Calculated properties

## indium(II) sulfide, free-standing 2D crystal, 2L, θ = 180°, S-over-hollow registry
HSE06 results
valence band maximum below the vacuum level: 6.55 eV

## dithallium oxide, free-standing 2D crystal, bilayer, parallel stacking, Tl over Tl
PBE+D3(BJ) results
theoretical direct band gap: 0.490 eV

## moly disulfide, free-standing 2D crystal, 2L, θ = 180°, S atop Mo
optB86b-vdW results
theoretical direct band gap: 1.755 eV

## ordered In0.5Al0.5As0.25Sb0.75 (space group Pmm2, #25)
MACE-MPA-0+D3(BJ) (machine-learned potential) results
formation energy from the elements: -0.10 eV per atom

## ordered NbMo1.5W1.5 (space group R-3m, #166), 1/1 superlattice
PET-OMat-S (machine-learned potential) results
Hill shear modulus: 100.0 GPa
VRH Young's modulus: 264.6 GPa
elastic stiffness constant C11: 376.6 GPa
elastic stiffness constant C12: 178.4 GPa
elastic stiffness constant C13: 192.7 GPa
elastic stiffness constant C33: 360.1 GPa

## BaSrTaSnO6 (space group P4mm), 1 + 1 superlattice
MACE-MPA-0 (machine-learned potential) results
frequency of the highest optical mode at Γ in the computed cell: 562.0 cm⁻¹

## Ga2AlBN2As2 (space group Pc), 2 + 2 superlattice
PBE results
DOS near E_F (about ±0.4 eV): 0.068 states/eV per atom

## Co4NiPtCu2 (space group P2/m, #10), 1/1 superlattice
PBEsol results
DOS near E_F (about ±0.4 eV): 1.208 states/eV per atom
spin polarization ratio near the Fermi energy: -66.32 %
maximum spin magnetic moment on a single atom: 1.707 Bohr magnetons

## NiWNb2Mo4 (space group P4/nmm, #129), 2/2 superlattice
PBE results
B_0: 227 GPa

## Ge2Sb2S5, free-standing 2D crystal, bilayer, one layer rotated by 180°, S directly above S
LDA results
theoretical bandgap energy: 0.53 eV

## rubidium chloride (space group Pm-3m, #221)
LDA results
longitudinal acoustic velocity (polycrystalline average): 3.583 km s⁻¹
v_t (polycrystal): 2.044 km s⁻¹
Debye temperature Θ_D from the average sound velocity: 225.1 K
observed: RbCl (Fm-3m): transverse speed of sound = 1.66 km/s (at 298 K), Debye temperature = 165 K; RbCl (rock salt, Fm-3m): longitudinal speed of sound = 3.07 km/s (298 K, Hill average from single-crystal stiffnesses, ultrasonic pulse)

## ordered SnS0.5Se0.5Te (space group P3m1, #156)
r2SCAN results
remark: doubtful: it includes the strain energy of another functional's geometry
formation energy from the elements: -0.21 eV per atom